Computed values

LDA gives titanium(IV) oxide(B) ((001) biaxial strain, ε∥ = +3%, ε⊥ = 0) a calculated band gap of 2.7 eV. When TiO2 (TiO2 (B), C2/m) is measured, the band gap is 3.0 eV (n-type).
HSE06@PBE predicts that 6H-carborundum (P63mc, no. 186) has a calculated band gap of 3.0 eV. When it is measured, the band gap is 2.9 eV (6H).
PBE predicts that tetragonal Zn2TeS (P-4m2, no. 115) has a calculated band gap of 1.0 eV. In experiments on ZnS0.5Te0.5 (alloy), the band gap is 2.36 eV.
HSE06 gives Sc2InAlO6 (R3) (-1% biaxial strain in the (0001) plane) a calculated band gap of 5.8 eV.
WC predicts that AlInGa2O6 (R3) has a calculated band gap of 2.6 eV.
PW91 gives tetragonal Fe4CoPdNi2 (P4/mmm, no. 123) a calculated band gap of 0.0 eV.
HSE06@PBE predicts that trigonal Hf4SSe7 (P3m1, no. 156) (biaxial ε∥ = +1%, (0001) plane) has a calculated band gap of 1.3 eV.
PBE predicts that tetragonal lithium lanthanum double tungstate (I-4, no. 82) has a calculated band gap of 4.1 eV.
PBE predicts that tetragonal Sr4Sb2O (I4/mmm, no. 139) (at the lattice parameters of Sr4As2O) has a calculated band gap of 0.7 eV.
GW (G₀W₀@PBE) predicts that hexagonal In2GaAlO6 (P-6m2, no. 187) has a calculated band gap of 3.5 eV.
HSE06@PBE gives InGaAlN3 (Cm) (+1.2% biaxial strain in the (010) plane) a calculated band gap of 2.1 eV.
r²SCAN predicts that tetragonal In2GaAlP4 (P-4m2, no. 115) (biaxial ε∥ = -0.5%, (001) plane) has a calculated band gap of 1.8 eV. As measured, unstrained Al0.25Ga0.25In0.5P (alloy, F-43m) has a band gap of 2.25 eV (disordered alloy, at direct-indirect crossover composition).
HSE06@PBE gives 1T-hafnium(IV) sulfide (P-3m1, no. 164) (-2% uniaxial strain parallel to [1-100]) a calculated band gap of 1.7 eV. In the lab, unstrained HfS2 (P-3m1) shows a band gap of 1.96 eV.
HSE06 gives a nanosheet of ScBiSb2Te6 (+0.5% equibiaxial in-plane strain) a calculated band gap of 1.2 eV.
LAK gives Zn2PbSn (Pm) (+1% biaxial strain in the (001) plane) a calculated band gap of 0.0 eV.
PBEsol predicts that tetragonal SrZn2Ge2 (I4/mmm, no. 139) (-1% uniaxial strain parallel to [100]) has a calculated band gap of 0.0 eV. In experiments on unstrained SrZn2Ge2 (I4/mmm), the band gap is 0 eV (metallic, no gap).